Within GGA-PBE, cubic SrTiO3 (Pm-3m) (+2% uniaxial strain along [110], other dimensions held) is found to have an energy relative to the unstrained cell of 4.287 meV/atom and a uniaxial stress, positive in tension of 5.964 GPa.

ZrCe3O8 (C2/c) (biaxially strained by +3.6% in the (010) plane) was studied in GGA-PBEsol (remark: doubtful), where its hole mass (harmonic mean over directions) equals 4.247 m_e.

BaAl2ZrO6 (R32) was studied in GGA-PBEsol, where its lattice constant a equals 5.346 Å, its lattice constant c equals 13.12 Å, its density equals 5.806 g/cm³ and its mean distance to the nearest neighbour equals 1.995 Å.

Ta2O5 (C2/m) (-1.5% biaxial strain in the (001) plane) was studied in LDA, where its lattice constant a equals 6.968 Å, its lattice constant b equals 7.432 Å, its lattice constant c equals 3.816 Å, its density equals 8.092 g/cm³, its mean distance to the nearest neighbour equals 1.902 Å and its shortest distance from Ta to its first shell of neighbours equals 1.880 Å. As measured, unstrained Ta2O5 (rhombic) has a density of 8.2 g/cm³.

Within r²SCAN, CSi2O6 (C222) is found to have a computed band gap of 6.68 eV.

Within r²SCAN, AlB3N3P (P3m1) (P = 0.5 GPa) is found to have a computed band gap of 0.00 eV.

Co2FeAl (P4/mmm) was studied in PET-OMat-S (machine-learned potential) (remark: without LO-TO splitting), where its highest zone-center phonon equals 363 cm⁻¹.

Within GGA-PBE, Ge7Si5 (Cm) is found to have a volume of 22.2 Å³ per atom.

perovskite TiFeO3 (Pnma) was studied in GGA-PBE (remark: doubtful: it includes the strain energy of another functional's geometry), where its formation energy equals -2.12 eV per atom. When TiFeO3 (ilmenite, R-3) is measured, the formation enthalpy is -288.5 kcal/mol.

Cu7Ag2Au3 (P-4m2) was studied in GGA-PBEsol (remark: doubtful), where its density of states within about 0.4 eV of the Fermi level equals 0.249 states/eV per atom.

Within r²SCAN, FeRbAsO4 (Pna21) is found to have a largest spin moment on one atom of 3.590 μB.

Sn2Cu3Ni3 (R-3m) (P = 7.5 GPa) was studied in r²SCAN, where its density of states within about 0.2 eV of the Fermi level equals 0.393 states/eV per atom.

Cu4Ag2Ni (I4mm) (biaxially strained by -4.5% in the (001) plane) was studied in GGA-PBEsol, where its lattice constant a equals 2.637 Å, its lattice constant c equals 25.24 Å, its density equals 10.00 g/cm³, its mean distance to the nearest neighbour equals 2.511 Å, its shortest distance from Ni to its first shell of neighbours equals 2.443 Å and its longest distance from Ni to its first shell of neighbours equals 2.444 Å.

Within GGA-PBEsol, Na3AsS4 (sodium thioarsenate) (I-43m) (in the unit cell of Na3PS4) is found to have a Poisson's ratio (Hill average) of 0.386, a longitudinal speed of sound in a polycrystal of 3.799 km/s, a transverse speed of sound in a polycrystal of 1.635 km/s and an elastic Debye temperature of 200.4 K.

Within GGA-PBEsol, L12 PtFe3 (Pm-3m) is found to have a density of states within about 0.2 eV of the Fermi level of 1.113 states/eV per atom, a spin polarisation near the Fermi level of -42.45 % and a largest spin moment on one atom of 2.610 μB. As measured, it has an ordered moment of 2.7 μB (for Fe).

beta-bismuth monoiodide (C2/m) (input structure: variant 1 in space group C2/m) was studied in PBE+D3(BJ), where its shortest distance from Bi to another atom equals 3.041 Å.